First-principles data

Task: estimate the PBEsol+D3(BJ) result for GeSiN2O (space group P21).
Answer: calculated Eg^dir 3.615 eV

Task: estimate the PBE0@PBE result for lonsdaleite (C) (space group P63/mmc).
Answer: calculated Eg^dir 6.964 eV
Experiment gives C (diamond, Fd-3m) a smallest direct gap of 7.3 eV (298 K).

Task: estimate the PBE0@PBE result for MgZnO2 (space group Pmc21) (+1% uniaxial strain along [100]).
Answer: calculated Eg^dir 4.587 eV
In experiments on MgZnO2 (alloy, P63mc), the band gap is 4.5 eV (film).

Q: What does HSE06 hybrid DFT give for a sheet of Bi3ScSe3Te3?
A: The calculated Eg^dir is 1.503 eV.

Task: estimate the HSEsol result for Zn3TeO6 (space group R3) (on the lattice of Ni3TeO6).
Answer: calculated Eg^dir 3.372 eV

Task: estimate the r2SCAN meta-GGA result for Hf3ZrO8 (space group Cmmm).
Answer: calculated Eg^dir 4.000 eV

Task: estimate the DFT (PBEsol) result for Ge3SiO8 (space group P2/m) (+1.6% biaxial strain in the (010) plane).
Answer: calculated Eg^dir 1.913 eV

Task: estimate the r2SCAN meta-GGA result for Sc2O3 (space group C2/m).
Answer: calculated Eg^dir 4.505 eV
Measurements on Sc2O3 (cubic, Ia-3) find a band gap of 6.0 eV.